Relaxed structures from a DFT study of W on Cd's site in CdTe (F-43m)

They can include metastable forms and reference structures, such as a clean host or a free molecule. Learned potentials proposed many of the starting structures, and made any amorphous part.

A periodic cell (Cd26Te27W, charge +4), relaxed in r2SCAN+rVV10:
54
Lattice="9.7754 0 -9.7754 0 9.7754 -9.7754 9.7754 9.7754 0" pbc="T T T"
Te 11.218 11.224 -18.117
Te 18.051 18.055 -18.054
Te 14.686 14.682 -17.882
Te 14.668 11.472 -14.658
Te 17.891 14.675 -14.676
Te 14.665 17.901 -14.663
Te 11.393 8.158 -14.629
Te 8.175 11.369 -14.627
Te 11.445 14.683 -14.639
Cd 6.535 6.548 -13.013
Cd 9.782 9.765 -12.97
Cd 12.998 13.018 -12.99
Te 11.38 4.917 -11.38
Te 8.142 8.139 -11.407
Te 14.629 8.155 -11.394
Te 4.921 11.368 -11.371
Te 11.4 11.392 -11.401
Te 8.165 14.614 -11.386
Te 14.647 14.674 -11.435
Te 11.279 18.056 -11.268
Te 18.095 11.237 -11.225
Cd 9.775 6.587 -9.776
Cd 6.581 9.766 -9.767
Cd 12.969 9.761 -9.785
Cd 9.773 12.971 -9.777
W 9.77 19.509 -9.78
Cd 3.336 6.445 -9.65
Cd 6.389 3.386 -9.637
Te 8.168 4.916 -8.171
Te 4.92 8.159 -8.157
Te 14.626 11.363 -8.18
Te 11.379 14.615 -8.172
Te 11.404 8.137 -8.145
Te 8.149 11.393 -8.149
Cd 9.765 9.762 -6.579
Cd 6.561 13.021 -6.551
Cd 3.263 3.262 -6.515
Cd 6.496 6.5 -6.496
Cd 13.018 6.555 -6.534
Cd 6.425 0.128 -6.423
Cd 9.629 3.413 -6.367
Cd 0.123 6.445 -6.439
Cd 3.382 9.658 -6.391
Te 4.883 4.856 -4.891
Te 8.155 8.153 -4.922
Te 11.372 11.365 -4.926
Cd 3.356 0.131 -3.355
Cd 0.141 3.39 -3.386
Cd 6.408 9.658 -3.367
Cd 6.505 3.265 -3.265
Cd 3.28 6.501 -3.277
Cd 9.659 6.452 -3.325
Cd 3.4 3.406 -0.138
Cd 6.449 6.45 -0.121

A periodic cell (Cd26Te27W, charge +2, atomic moments summing to 1.7 μB), relaxed in r2SCAN+rVV10 with forces of up to 0.13 eV/Å left:
54
Lattice="9.7754 0 -9.7754 0 9.7754 -9.7754 9.7754 9.7754 0" pbc="T T T"
Te 11.28 11.292 -18.049
Te 18.004 18.006 -18.003
Te 14.665 14.656 -17.911
Te 14.665 11.424 -14.661
Te 11.417 14.654 -14.663
Te 17.912 14.655 -14.661
Te 14.663 17.914 -14.664
Te 11.401 8.155 -14.647
Te 8.161 11.389 -14.643
Cd 6.522 6.529 -13.025
Cd 9.779 9.776 -12.997
Cd 13.021 13.028 -13.014
Te 11.396 4.904 -11.396
Te 8.14 8.137 -11.409
Te 14.647 8.154 -11.401
Te 4.908 11.392 -11.39
Te 11.401 11.4 -11.402
Te 8.156 14.647 -11.397
Te 14.66 14.657 -11.411
Te 18.038 11.302 -11.286
Te 11.325 18.007 -11.322
Cd 9.775 6.56 -9.775
Cd 6.552 9.777 -9.77
Cd 12.999 9.776 -9.776
Cd 9.775 13.015 -9.774
W 9.771 19.509 -9.78
Cd 6.48 3.302 -9.706
Cd 3.294 6.495 -9.71
Te 8.154 4.903 -8.156
Te 14.641 11.389 -8.16
Te 11.393 14.647 -8.155
Te 11.406 8.137 -8.142
Te 4.902 8.156 -8.146
Te 8.149 11.399 -8.147
Cd 6.481 0.077 -6.479
Cd 3.262 3.271 -6.512
Cd 9.706 3.305 -6.477
Cd 0.061 6.493 -6.476
Cd 6.507 6.515 -6.504
Cd 13.029 6.531 -6.523
Cd 3.291 9.736 -6.481
Cd 9.771 9.773 -6.548
Cd 6.536 13.03 -6.53
Te 4.887 4.875 -4.889
Te 8.149 8.15 -4.9
Te 11.39 11.388 -4.909
Cd 3.3 0.079 -3.295
Cd 0.072 3.302 -3.293
Cd 6.515 3.272 -3.261
Cd 3.273 6.516 -3.269
Cd 9.723 6.492 -3.294
Cd 6.488 9.732 -3.287
Cd 3.296 3.304 -0.066
Cd 6.484 6.493 -0.059

A periodic cell (Cd26Te27W), relaxed in r2SCAN+rVV10 with forces of up to 0.16 eV/Å left:
54
Lattice="9.7754 0 -9.7754 0 9.7754 -9.7754 9.7754 9.7754 0" pbc="T T T"
Cd 13.024 13.039 -19.531
Cd 16.322 16.326 -19.538
Te 11.318 11.318 -18
Te 18.034 18.018 -18.014
Te 14.675 14.671 -17.917
Cd 9.785 6.549 -16.295
Cd 6.545 9.777 -16.312
Cd 13.043 9.797 -16.283
Cd 16.315 13.058 -16.289
Cd 13.05 16.31 -16.275
Te 11.416 8.155 -14.652
Te 8.145 11.406 -14.656
Te 11.409 14.661 -14.661
Te 14.669 17.948 -14.653
Te 14.682 11.429 -14.648
Te 17.943 14.665 -14.65
Cd 9.79 3.25 -13.005
Cd 6.514 6.525 -13.036
Cd 13.048 6.528 -13.029
Cd 3.247 9.784 -12.999
Cd 9.775 9.789 -13.028
Cd 16.315 9.78 -13.014
Cd 13.036 13.054 -13.016
Cd 9.798 16.318 -13.01
Te 11.413 4.894 -11.396
Te 8.144 8.144 -11.406
Te 14.667 8.15 -11.396
Te 4.891 11.415 -11.393
Te 11.405 11.404 -11.4
Te 8.156 14.668 -11.398
Te 14.669 14.667 -11.386
Te 18.031 11.303 -11.298
Te 11.314 18.018 -11.296
Cd 6.541 3.247 -9.773
Cd 9.778 6.535 -9.773
Cd 3.251 6.551 -9.764
W 0.019 9.767 -9.76
Cd 6.523 9.789 -9.775
Cd 13.031 9.788 -9.766
Cd 9.781 13.046 -9.768
Te 8.147 4.894 -8.144
Te 11.41 8.14 -8.138
Te 4.898 8.155 -8.134
Te 8.152 11.403 -8.143
Te 14.665 11.402 -8.144
Te 11.406 14.665 -8.141
Cd 3.262 3.27 -6.513
Cd 9.77 3.261 -6.523
Cd 6.522 6.53 -6.503
Cd 9.784 9.787 -6.513
Te 4.89 4.886 -4.885
Te 8.157 8.146 -4.881
Te 11.411 11.401 -4.883
Cd 6.522 3.278 -3.248

A periodic cell (Cd26Te27W, atomic moments summing to 1.5 μB), relaxed in r2SCAN+rVV10:
54
Lattice="9.7754 0 -9.7754 0 9.7754 -9.7754 9.7754 9.7754 0" pbc="T T T"
Cd 16.331 16.326 -19.536
Te 18.078 18.02 -18.068
Te 11.38 11.3 -17.896
Te 14.662 14.669 -17.929
Cd 9.783 6.548 -16.295
Cd 16.297 13.054 -16.305
Cd 13.053 16.311 -16.285
Cd 16.348 19.513 -16.342
Te 8.14 11.39 -14.664
Te 14.664 11.441 -14.663
Te 11.417 14.666 -14.664
Te 17.917 14.67 -14.663
Te 14.663 17.954 -14.659
Te 11.407 8.138 -14.641
Cd 13.032 6.504 -13.015
Cd 9.775 9.789 -13.022
Cd 13.036 13.054 -13.015
Cd 16.274 16.305 -13.036
Cd 12.978 19.516 -12.981
Te 11.398 4.859 -11.386
Te 8.142 8.139 -11.407
Te 14.661 8.133 -11.4
Te 17.96 11.262 -11.415
Te 4.878 11.391 -11.41
Te 11.406 11.403 -11.399
Te 8.149 14.66 -11.411
Te 14.664 14.667 -11.384
Te 11.232 18.022 -11.276
W 9.788 0.132 -9.763
Cd 9.775 6.53 -9.773
Cd 6.516 9.786 -9.775
Cd 13.037 9.783 -9.772
Cd 3.253 13.005 -9.753
Cd 9.776 13.046 -9.773
Cd 16.311 12.987 -9.803
Cd 12.987 16.338 -9.793
Te 8.146 4.858 -8.169
Te 4.888 8.133 -8.153
Te 11.406 8.139 -8.144
Te 8.144 11.401 -8.149
Te 14.669 11.39 -8.14
Te 11.399 14.664 -8.142
Cd 3.259 3.267 -6.516
Cd 9.752 3.277 -6.489
Cd 6.519 6.504 -6.534
Cd 3.308 9.748 -6.466
Cd 9.775 9.783 -6.521
Te 4.887 4.884 -4.888
Te 8.144 8.128 -4.909
Te 11.407 11.39 -4.889
Cd 0.015 3.263 -3.273
Cd 6.516 3.264 -3.256
Cd 9.774 6.532 -3.259
Cd 6.474 9.744 -3.31

A periodic cell (Cd26Te27W, charge -2), relaxed in r2SCAN+rVV10 with forces of up to 0.19 eV/Å left:
54
Lattice="9.7754 0 -9.7754 0 9.7754 -9.7754 9.7754 9.7754 0" pbc="T T T"
Cd 13.025 12.98 -19.489
Cd 16.341 16.342 -19.502
Te 18.123 18.067 -18.154
Te 11.383 11.283 -17.9
Te 14.652 14.674 -17.926
Cd 19.484 16.357 -16.361
Cd 16.392 19.444 -16.394
Cd 9.814 13 -16.261
Cd 16.285 13.081 -16.281
Cd 13.066 16.314 -16.266
Te 11.387 8.11 -14.655
Te 8.121 11.373 -14.671
Te 14.651 11.449 -14.665
Te 11.409 14.685 -14.661
Te 17.933 14.676 -14.651
Te 14.668 17.984 -14.659
Cd 16.245 9.771 -13.07
Cd 16.266 16.306 -13.054
Cd 12.999 6.49 -12.996
Cd 9.775 9.783 -13.036
Cd 6.5 13.005 -13.015
Cd 19.477 12.959 -13.014
Cd 13.04 13.078 -13.025
Cd 9.812 16.337 -12.979
Cd 12.915 19.408 -12.925
Te 11.38 4.81 -11.389
Te 8.143 8.133 -11.391
Te 14.654 8.118 -11.401
Te 17.955 11.221 -11.357
Te 4.845 11.36 -11.412
Te 11.403 11.409 -11.4
Te 8.123 14.655 -11.414
Te 14.668 14.682 -11.377
Te 11.144 18.06 -11.183
Cd 9.77 6.483 -9.763
Cd 6.495 9.783 -9.759
Cd 13.044 9.782 -9.771
Cd 16.305 12.966 -9.837
Cd 9.768 13.069 -9.764
Cd 12.947 16.354 -9.835
W 9.795 0.178 -9.74
Te 8.144 4.816 -8.149
Te 4.873 8.108 -8.15
Te 11.395 8.134 -8.144
Te 8.137 11.405 -8.134
Te 14.676 11.383 -8.129
Te 11.412 14.661 -8.123
Cd 6.531 6.494 -6.534
Cd 3.297 9.744 -6.46
Cd 9.768 9.781 -6.489
Cd 13.031 13.017 -6.502
Te 4.881 4.875 -4.875
Te 8.134 8.116 -4.885
Te 11.418 11.372 -4.856

A periodic cell (Cd26Te27W, charge -2, atomic moments summing to 1.3 μB), relaxed in r2SCAN+rVV10:
54
Lattice="9.7754 0 -9.7754 0 9.7754 -9.7754 9.7754 9.7754 0" pbc="T T T"
Cd 13.014 13.004 -19.488
Cd 16.361 16.331 -19.487
Te 18.117 18.043 -18.116
Te 11.353 11.308 -17.964
Te 14.663 14.676 -17.92
Cd 19.482 16.328 -16.357
Cd 16.388 19.456 -16.388
Cd 13.039 9.791 -16.28
Cd 9.827 13.005 -16.307
Cd 16.292 13.071 -16.284
Cd 13.064 16.311 -16.267
Te 11.389 8.117 -14.677
Te 8.136 11.39 -14.686
Te 14.668 11.437 -14.659
Te 11.414 14.669 -14.671
Te 17.92 14.677 -14.654
Te 14.664 17.991 -14.66
Cd 9.78 9.782 -13.051
Cd 16.265 16.307 -13.054
Cd 13.013 6.522 -13.012
Cd 16.293 9.785 -13.039
Cd 6.515 13.023 -13.032
Cd 19.487 12.997 -13.012
Cd 13.045 13.068 -13.031
Cd 9.846 16.323 -12.975
Cd 12.936 19.458 -12.938
Te 11.399 4.842 -11.402
Te 8.144 8.139 -11.403
Te 14.675 8.12 -11.393
Te 17.983 11.289 -11.354
Te 4.861 11.392 -11.411
Te 11.406 11.405 -11.407
Te 8.138 14.659 -11.416
Te 14.666 14.679 -11.396
Te 11.195 18.051 -11.217
W 9.777 0.125 -9.766
Cd 9.777 6.496 -9.773
Cd 6.497 9.785 -9.768
Cd 13.054 9.785 -9.776
Cd 16.319 12.99 -9.846
Cd 9.778 13.072 -9.772
Cd 12.957 16.341 -9.847
Te 8.146 4.841 -8.155
Te 4.87 8.12 -8.158
Te 11.404 8.139 -8.146
Te 8.144 11.405 -8.143
Te 14.688 11.393 -8.139
Te 11.417 14.662 -8.135
Cd 3.264 3.249 -6.514
Cd 6.537 6.522 -6.539
Cd 9.774 9.786 -6.494
Te 4.888 4.888 -4.887
Te 8.161 8.116 -4.877
Te 11.413 11.395 -4.865

A periodic cell (Cd26Te27W, charge -1, atomic moments summing to 0.6 μB), relaxed in r2SCAN+rVV10 with forces of up to 0.23 eV/Å left:
54
Lattice="9.7754 0 -9.7754 0 9.7754 -9.7754 9.7754 9.7754 0" pbc="T T T"
Cd 13.023 13.025 -19.511
Cd 16.337 16.342 -19.512
Te 18.086 18.048 -18.093
Te 11.367 11.317 -17.944
Te 14.668 14.676 -17.919
Cd 16.364 19.496 -16.359
Cd 9.744 6.585 -16.327
Cd 13.056 9.798 -16.262
Cd 9.783 13.024 -16.297
Cd 16.307 13.072 -16.285
Cd 13.06 16.314 -16.27
Te 11.409 8.148 -14.655
Te 8.132 11.4 -14.665
Te 14.672 11.446 -14.657
Te 11.412 14.665 -14.673
Te 17.939 14.681 -14.653
Te 14.666 17.975 -14.656
Cd 13.032 6.527 -13.02
Cd 9.778 9.798 -13.034
Cd 6.523 13.05 -13.018
Cd 19.528 13.009 -13.011
Cd 13.041 13.068 -13.023
Cd 9.83 16.33 -13
Cd 16.278 16.31 -13.045
Cd 12.976 19.503 -12.952
Te 11.403 4.873 -11.397
Te 8.146 8.148 -11.402
Te 14.664 8.141 -11.395
Te 17.967 11.28 -11.368
Te 4.881 11.408 -11.399
Te 11.407 11.414 -11.399
Te 8.151 14.677 -11.405
Te 14.663 14.684 -11.386
Te 11.231 18.047 -11.245
W 9.789 0.127 -9.765
Cd 9.78 6.525 -9.769
Cd 3.216 6.589 -9.802
Cd 6.516 9.797 -9.767
Cd 13.044 9.796 -9.766
Cd 16.314 13.006 -9.816
Cd 9.783 13.072 -9.764
Te 8.141 4.874 -8.155
Te 11.409 8.146 -8.139
Te 4.889 8.152 -8.138
Te 8.155 11.411 -8.139
Te 14.677 11.404 -8.136
Te 11.414 14.682 -8.132
Cd 3.263 3.271 -6.514
Cd 6.529 6.531 -6.518
Cd 9.784 9.794 -6.496
Te 4.89 4.892 -4.884
Te 8.158 8.134 -4.882
Te 11.423 11.402 -4.872
Cd 6.499 9.773 -3.279

A periodic cell (Cd26Te27W, charge -1, atomic moments summing to 2.3 μB), relaxed in r2SCAN+rVV10 with forces of up to 0.20 eV/Å left:
54
Lattice="9.7754 0 -9.7754 0 9.7754 -9.7754 9.7754 9.7754 0" pbc="T T T"
Cd 13.029 13.053 -19.512
Te 18.148 17.916 -18.097
Te 11.324 11.398 -17.953
Te 14.661 14.683 -17.893
Cd 16.446 19.431 -16.414
Cd 12.998 9.836 -16.31
Cd 16.282 13.044 -16.272
Cd 13.088 16.362 -16.25
Te 11.414 8.139 -14.669
Te 8.153 11.396 -14.699
Te 14.674 11.395 -14.652
Te 11.46 14.69 -14.652
Te 17.884 14.701 -14.653
Te 14.671 18.049 -14.656
Cd 9.79 3.336 -13.056
Cd 9.786 9.795 -13.05
Cd 6.482 6.598 -13.05
Cd 13.065 6.562 -13.013
Cd 16.345 9.815 -12.998
Cd 6.493 12.984 -13.048
Cd 13.067 13.04 -13.026
Cd 9.783 16.261 -13.006
Cd 12.893 19.434 -12.903
Te 11.423 4.914 -11.393
Te 14.721 8.139 -11.376
Te 8.147 8.17 -11.397
Te 4.832 11.389 -11.402
Te 11.425 11.393 -11.402
Te 18.003 11.416 -11.381
Te 8.135 14.598 -11.418
Te 14.676 14.693 -11.414
Te 11.191 17.922 -11.219
W 9.767 0.089 -9.78
Cd 6.539 3.288 -9.794
Cd 9.784 6.548 -9.766
Cd 6.486 9.798 -9.764
Cd 13.077 9.792 -9.764
Cd 9.787 13.032 -9.764
Cd 12.985 16.285 -9.784
Cd 6.583 16.27 -9.741
Te 8.146 4.914 -8.138
Te 4.846 8.146 -8.149
Te 11.419 8.162 -8.132
Te 8.138 11.398 -8.131
Te 14.73 11.394 -8.139
Te 11.43 14.607 -8.114
Cd 3.3 3.213 -6.489
Cd 9.791 3.324 -6.483
Cd 6.505 6.56 -6.516
Cd 9.779 9.793 -6.486
Cd 9.789 16.273 -6.519
Te 4.893 4.889 -4.881
Te 8.159 8.131 -4.865
Te 11.408 11.399 -4.844

A periodic cell (Cd26Te27W, charge +3, atomic moments summing to 0.9 μB), relaxed in r2SCAN+rVV10 with forces of up to 0.12 eV/Å left:
54
Lattice="9.7754 0 -9.7754 0 9.7754 -9.7754 9.7754 9.7754 0" pbc="T T T"
Te 11.254 11.23 -18.097
Te 18.016 18.044 -18.045
Te 14.672 14.672 -17.903
Te 14.665 11.442 -14.661
Te 17.885 14.675 -14.682
Te 14.667 17.93 -14.662
Te 11.399 8.151 -14.634
Te 8.175 11.374 -14.632
Te 11.449 14.687 -14.634
Cd 6.519 6.549 -13.019
Cd 9.786 9.765 -12.978
Cd 13.02 13.019 -12.996
Te 11.388 4.917 -11.386
Te 8.138 8.14 -11.406
Te 14.644 8.151 -11.397
Te 4.912 11.379 -11.383
Te 11.407 11.392 -11.401
Te 8.164 14.625 -11.388
Te 14.658 14.668 -11.417
Te 11.32 18.047 -11.278
Te 18.067 11.24 -11.24
Cd 9.775 6.579 -9.775
Cd 6.558 9.768 -9.767
Cd 12.992 9.763 -9.782
Cd 9.773 12.98 -9.777
W 9.772 19.506 -9.779
Cd 6.445 3.334 -9.678
Cd 3.295 6.477 -9.69
Te 8.161 4.914 -8.165
Te 4.905 8.152 -8.155
Te 14.635 11.376 -8.17
Te 11.38 14.624 -8.169
Te 11.409 8.139 -8.143
Te 8.142 11.392 -8.149
Cd 9.759 9.759 -6.566
Cd 6.475 0.093 -6.473
Cd 3.251 3.266 -6.513
Cd 0.098 6.468 -6.463
Cd 6.49 6.5 -6.501
Cd 13.038 6.556 -6.528
Cd 6.536 13.019 -6.548
Cd 9.65 3.401 -6.38
Cd 3.322 9.696 -6.447
Te 4.884 4.854 -4.89
Te 8.147 8.145 -4.916
Te 11.373 11.37 -4.921
Cd 0.124 3.379 -3.373
Cd 3.302 0.093 -3.304
Cd 6.52 3.266 -3.264
Cd 3.284 6.503 -3.274
Cd 9.684 6.479 -3.299
Cd 6.463 9.7 -3.317
Cd 3.34 3.348 -0.1
Cd 6.484 6.48 -0.083

A periodic cell (Cd63Te64W, charge +2, atomic moments summing to 1.7 μB), relaxed in r2SCAN+rVV10:
128
Lattice="-13.0339 0 13.0339 0 13.0339 13.0339 -13.0339 13.0339 0" pbc="T T T"
Cd -3.289 3.293 0.064
Cd -9.746 9.753 0.061
Cd -3.291 0.07 3.291
Cd -6.532 3.275 3.27
Cd -0.063 3.295 3.29
Cd -9.767 6.509 3.267
Cd -3.272 6.536 3.273
Cd -12.975 9.752 3.291
Cd -6.507 9.769 3.273
Cd -9.748 12.984 3.287
Te -4.885 4.886 4.886
Te -8.148 8.146 4.886
Te -11.412 11.42 4.906
Te -14.652 14.658 4.908
Cd -6.515 0.005 6.517
Cd -9.764 3.273 6.501
Cd -3.268 3.274 6.532
Cd -13.034 6.522 6.52
Cd -6.517 6.516 6.516
Cd -16.29 9.783 6.529
Cd -9.761 9.769 6.526
Cd -3.271 9.768 6.508
Cd -9.777 16.296 6.53
Cd -13.031 13.037 6.563
Te -8.147 4.886 8.147
Te -4.886 8.146 8.147
Te -11.409 8.152 8.145
Te -8.143 11.415 8.144
Te -17.919 14.659 8.147
Te -14.654 17.927 8.146
Te -14.666 11.403 8.154
Te -11.399 14.671 8.155
Cd -9.741 0.071 9.741
Cd -12.968 3.294 9.745
Cd -0.057 9.751 9.745
Cd -3.285 12.982 9.749
Cd -6.5 3.274 9.764
Cd -16.29 6.534 9.778
Cd -9.76 6.535 9.76
Cd -3.267 6.509 9.766
Cd -19.541 9.784 9.78
Cd -13.028 9.783 9.78
Cd -6.525 9.768 9.761
Cd -16.286 13.043 9.782
Cd -9.778 13.031 9.779
Cd -13.038 16.292 9.78
Cd -6.528 16.296 9.778
Cd -9.778 19.545 9.78
Te -11.411 4.913 11.412
Te -14.667 8.157 11.401
Te -8.143 8.151 11.41
Te -17.914 11.404 11.401
Te -11.405 11.41 11.405
Te -4.905 11.418 11.413
Te -21.158 14.659 11.415
Te -14.66 14.666 11.407
Te -8.153 14.671 11.4
Te -17.921 17.927 11.413
Te -11.4 17.918 11.401
Te -14.652 21.168 11.414
W -13.033 0.003 13.034
Cd -9.743 3.295 12.97
Cd -19.549 6.522 13.034
Cd -6.517 6.522 13.034
Cd -13.033 6.566 13.035
Cd -16.288 9.783 13.04
Cd -9.779 9.783 13.027
Cd -3.287 9.752 12.975
Cd -19.505 13.037 13.037
Cd -13.034 13.036 13.034
Cd -6.562 13.036 13.032
Cd -16.287 16.292 13.029
Cd -9.78 16.291 13.039
Cd -13.033 19.513 13.035
Te -24.552 14.555 14.549
Te -14.552 24.554 14.555
Te -14.655 4.913 14.656
Te -17.923 8.152 14.658
Te -11.4 8.159 14.668
Te -21.162 11.419 14.657
Te -14.663 11.41 14.663
Te -8.154 11.403 14.667
Te -17.913 14.672 14.669
Te -11.406 14.665 14.661
Te -4.908 14.658 14.653
Te -21.196 17.911 14.669
Te -14.667 17.918 14.668
Te -8.146 17.927 14.655
Te -17.905 21.2 14.668
Te -11.414 21.169 14.655
Cd -9.776 6.535 16.291
Cd -13.04 9.784 16.288
Cd -6.526 9.784 16.288
Cd -16.289 13.031 16.29
Cd -9.781 13.042 16.287
Cd -19.537 16.297 16.291
Cd -13.029 16.291 16.288
Cd -16.288 19.546 16.289
Te -14.656 8.15 17.924
Te -17.923 11.415 17.925
Te -11.401 11.403 17.914
Te -21.195 14.675 17.906
Te -14.668 14.67 17.915
Te -8.146 14.658 17.921
Te -24.431 17.91 17.904
Te -17.922 17.931 17.925
Te -11.413 17.927 17.922
Te -21.174 21.184 17.923
Te -14.668 21.2 17.909
Te -17.905 24.437 17.906
Cd -13.032 6.521 19.55
Cd -9.777 9.783 19.538
Cd -13.036 13.035 19.506
Cd -16.288 16.296 19.539
Cd -19.55 13.041 19.551
Cd -19.549 19.557 19.552
Te -14.654 11.417 21.164
Te -17.905 14.674 21.196
Te -11.415 14.658 21.159
Te -21.177 17.932 21.179
Te -14.668 17.91 21.198
Te -24.431 21.2 21.195
Te -17.924 21.185 21.18
Te -21.194 24.437 21.194
Te -17.904 17.91 24.434
Te -21.195 21.2 24.435
Te -24.547 24.555 24.548
Te -14.548 14.555 24.552

A periodic cell (Cd63Te64W), relaxed in r2SCAN+rVV10 with forces of up to 0.12 eV/Å left:
128
Lattice="-13.0339 0 13.0339 0 13.0339 13.0339 -13.0339 13.0339 0" pbc="T T T"
Cd -9.798 9.806 0.007
W -13.026 13.027 0.006
Cd -0.006 3.237 3.232
Cd -13.026 9.805 3.237
Cd -6.516 3.259 3.256
Cd -9.776 6.519 3.257
Cd -3.261 6.519 3.257
Te -4.889 4.885 4.886
Te -8.145 8.143 4.887
Te -11.401 11.411 4.892
Te -14.666 14.661 4.888
Cd -9.774 3.259 6.518
Cd -3.261 3.26 6.516
Cd -13.038 6.519 6.518
Cd -6.517 6.518 6.516
Cd -16.293 9.78 6.515
Cd -9.773 9.779 6.516
Cd -3.255 9.775 6.52
Cd -13.037 13.04 6.515
Te -8.144 4.884 8.146
Te -11.403 8.143 8.146
Te -4.886 8.141 8.147
Te -14.662 11.405 8.145
Te -8.142 11.404 8.149
Te -17.925 14.66 8.147
Te -11.405 14.663 8.145
Te -14.661 17.919 8.145
Cd -13.025 3.234 9.805
Cd -6.517 3.263 9.778
Cd -16.29 6.516 9.777
Cd -9.771 6.519 9.775
Cd -3.256 6.52 9.777
Cd -19.553 9.781 9.777
Cd -13.034 9.778 9.773
Cd -6.512 9.776 9.777
Cd -22.832 13.036 9.808
Cd -16.294 13.036 9.774
Cd -9.778 13.035 9.773
Cd -3.23 13.028 9.802
Cd -13.035 16.294 9.775
Cd -6.514 16.294 9.778
Cd -9.774 19.556 9.78
Te -11.4 4.892 11.41
Te -14.664 8.149 11.403
Te -8.141 8.144 11.409
Te -17.924 11.407 11.407
Te -11.404 11.4 11.405
Te -4.887 11.403 11.41
Te -21.178 14.667 11.411
Te -14.662 14.659 11.405
Te -8.149 14.66 11.402
Te -17.919 17.922 11.41
Te -11.404 17.917 11.404
Te -14.656 21.178 11.405
Cd -9.802 3.238 13.043
Cd -13.035 6.522 13.031
Cd -16.294 9.78 13.032
Cd -9.776 9.776 13.034
Cd -19.55 13.043 13.035
Cd -13.034 13.034 13.033
Cd -6.521 13.036 13.033
Cd -16.29 16.294 13.034
Cd -9.776 16.293 13.033
Cd -3.231 16.264 13.032
Cd -19.547 19.556 13.043
Cd -13.034 19.551 13.032
Cd -16.259 22.839 13.036
Te -24.544 14.556 14.562
Te -14.549 24.545 14.559
Te -14.664 4.891 14.658
Te -17.924 8.146 14.66
Te -11.404 8.143 14.664
Te -21.175 11.411 14.666
Te -14.662 11.4 14.664
Te -8.147 11.4 14.664
Te -17.917 14.664 14.668
Te -11.403 14.658 14.663
Te -4.89 14.658 14.66
Te -21.192 17.908 14.661
Te -14.661 17.918 14.665
Te -8.145 17.918 14.66
Te -17.901 21.198 14.658
Te -11.405 21.174 14.662
Cd -9.775 6.519 16.294
Cd -19.551 9.78 16.294
Cd -13.034 9.775 16.292
Cd -6.513 9.779 16.293
Cd -22.826 13.043 16.275
Cd -16.29 13.035 16.293
Cd -9.775 13.034 16.293
Cd -3.232 13.032 16.261
Cd -19.546 16.301 16.293
Cd -13.032 16.292 16.292
Cd -16.287 19.559 16.291
Te -14.661 8.141 17.923
Te -17.918 11.404 17.926
Te -11.402 11.398 17.922
Te -21.188 14.667 17.913
Te -14.661 14.66 17.923
Te -8.144 14.657 17.922
Te -24.445 17.905 17.905
Te -17.913 17.925 17.924
Te -11.405 17.919 17.923
Te -21.176 21.179 17.924
Te -14.654 21.198 17.908
Te -17.905 24.447 17.907
Cd -13.031 13.035 19.549
Cd -19.546 13.04 19.555
Cd -22.811 16.3 19.552
Cd -16.287 16.296 19.554
Cd -26.06 19.554 19.552
Cd -19.547 19.555 19.553
Cd -22.806 22.813 19.554
Cd -19.551 26.062 19.551
Te -14.656 11.402 21.18
Te -17.899 14.659 21.201
Te -11.402 14.658 21.18
Te -21.177 17.922 21.184
Te -14.652 17.903 21.2
Te -24.44 21.194 21.197
Te -17.919 21.181 21.184
Te -21.194 24.448 21.198
Cd -26.058 22.839 22.838
Te -17.904 17.905 24.446
Te -21.195 21.198 24.447
Te -14.55 14.552 24.547
Te -24.541 24.547 24.551
Cd -19.552 19.553 26.061
